{"formula": "monoclinic ZrO2", "sg": "P2_1/c, No. 14", "case": "(010) surface plane, 5.2 Å thin film", "xc": "PBE0@PBE", "calculated smallest direct gap [eV]": 4.419, "measured": "bulk ZrO2 (monoclinic, P21/c): smallest direct gap 5.3 eV (electron energy loss spectroscopy)"}
{"formula": "orthorhombic RuPtCu2Al8", "sg": "C222, No. 21", "case": "neutral aluminum monovacancy (next to 11 Al, 2 Cu and 2 Pt), supercell size: 36 atoms", "xc": "GGA-PBEsol", "mean outward shift of the defect site's first shell of neighbours [Å]": -0.017, "largest shift of a host atom [Å]": 0.200}
{"formula": "Bi2Te3", "sg": "R-3m", "case": "sheet, 1 layer", "xc": "GGA-PBE", "ionization potential [eV]": 5.4, "measured": "Bi2Te3 (R-3m): ionisation energy 5.3 eV (photoemission threshold)"}
{"formula": "fluorite-type NiSi2", "case": "gold atom occupying a nickel lattice site, 1 out of 8", "xc": "GGA-PBE", "density of states within about 0.4 eV of the Fermi level [states/eV per atom]": 0.323}
{"formula": "tetragonal ordered Ga0.75Al0.25As", "sg": "P-42m, No. 111", "case": "germanium atom occupying a gallium lattice site (site 2 of 2), -1.2% (001) epitaxial strain, dopant fraction 1/12", "xc": "LDA", "substitution energy [eV]": 1.4}
{"formula": "hcp Tc", "xc": "GGA-PBEsol", "remark": "doubtful", "mean Fermi velocity [10⁵ m/s]": 5.174}
{"formula": "tetragonal LuNaSSe", "sg": "I4_1md, No. 109", "xc": "PBE+D3", "calculated widest gap near the Fermi level [eV]": 1.993, "calculated gap between filled and empty levels [eV]": 1.993}
{"formula": "cuprite Cu2O", "case": "(111) surface plane, 9.8 Å thin film", "xc": "GGA-PBE", "surface energy [J/m²]": 0.9}